Formation energy, by material and method

soluble anhydrite (CaSO4) (P6422)
- expt.: -339.21 kcal/mol, or -2.4516 eV/atom (formation enthalpy, soluble, β)
- calculated, r2SCAN meta-GGA: -2.378 eV/atom
- calculated, GGA-PBE: -2.18 eV/atom

Pr(NO3)3·6H2O (P-1)
- expt.: -731.05 kcal/mol for Pr(NO3)3(H2O)6, or -1.0226 eV/atom (formation enthalpy, single crystal, 298 K)
- calculated, r2SCAN+rVV10: -1.091 eV/atom

D8m W5Si3
- expt.: -134.4 kJ/mol, or -0.1741 eV/atom (formation enthalpy, tetragonal)
- calculated, GGA-PBE: -0.167 eV/atom
- calculated, r2SCAN meta-GGA: -0.158 eV/atom
- calculated, GGA-PBEsol: -0.229 eV/atom

ZrPt (Cmcm)
- expt.: -190 kJ/mol, or -0.99 eV/atom (formation enthalpy)
- calculated, GGA-PBEsol: -1.097 eV/atom
- calculated, GGA-PBE: -1.103 eV/atom
- calculated, DFT-LDA: -1.109 eV/atom

AmCl3 (P63/m)
- expt.: -978 kJ/mol, or -2.534 eV/atom (formation enthalpy, solution calorimetry)
- expt.: -249.2 kcal/mol, or -2.702 eV/atom (formation enthalpy, 298 K)
- calculated, MS-PBEl: -1.907 eV/atom
- calculated, GGA-PBEsol: -2.066 eV/atom
- calculated, r2SCAN meta-GGA: -2.318 eV/atom

Mn7SiO12 (I41/acd)
- expt.: -4260 kJ/mol, or -2.2076 eV/atom (formation enthalpy, braunite, 298.15 K)
- expt.: -4261 kJ/mol, or -2.208 eV/atom (formation enthalpy, braunite, powder, 298.15 K, phase equilibrium with third-law analysis)
- calculated, r2SCAN meta-GGA: -2.233 eV/atom
- calculated, PBE0: -2.102 eV/atom
- calculated, GGA-PBEsol: -1.786 eV/atom

TmPt (Pnma)
- expt.: -242 kJ/mol, or -1.254 eV/atom (formation enthalpy, powder, direct synthesis calorimetry)
- calculated, r2SCAN meta-GGA: -1.443 eV/atom

DyFeO3 (Pnma)
- expt.: -1370 kJ/mol, or -2.839 eV/atom (formation enthalpy, 298.15 K, solid-state electrochemical cells and DSC)
- calculated, r2SCAN meta-GGA: -2.841 eV/atom
- calculated, PBE0: -2.789 eV/atom
- calculated, DFT-LDA: -2.761 eV/atom

CdCl2 (R-3m)
- expt.: -392 kJ/mol, or -1.35 eV/atom (formation enthalpy, trigonal)
- calculated, GGA-PBEsol: -1.153 eV/atom
- calculated, r2SCAN meta-GGA: -1.373 eV/atom
- calculated, GGA-PBE: -1.143 eV/atom

marcasite-type FeSe2 (Pnnm)
- expt.: -108.7 kJ/mol, or -0.37553 eV/atom (formation enthalpy, 298 K)
- expt.: -108.7 kJ/mol, or -0.3755 eV/atom (formation enthalpy, powder, 298.15 K, assessed thermochemical data)
- calculated, PBE0: -0.256 eV/atom
- calculated, HSE06 hybrid DFT: -0.246 eV/atom
- calculated, DFT-LDA: -0.478 eV/atom

B13P2 (R-3m)
- expt.: -167 kJ/mol, or -0.115 eV/atom (formation enthalpy, 298 K)
- calculated, DFT-LDA: 0.099 eV/atom
- calculated, PET-MAD-S 1.6 (machine-learned potential): -0.016 eV/atom
- calculated, r2SCAN meta-GGA: 0.07 eV/atom

pyrite-type PtSb2
- expt.: -159.6 kJ/mol, or -0.5514 eV/atom (formation enthalpy, powder, high-temperature direct synthesis calorimetry)
- expt.: -161 kJ/mol, or -0.556 eV per atom (formation enthalpy, at 298 K, by direct synthesis calorimetry)
- calculated, HSE06 hybrid DFT: -0.614 eV/atom
- calculated, GGA-PBE: -0.465 eV/atom
- calculated, r2SCAN meta-GGA: -0.53 eV/atom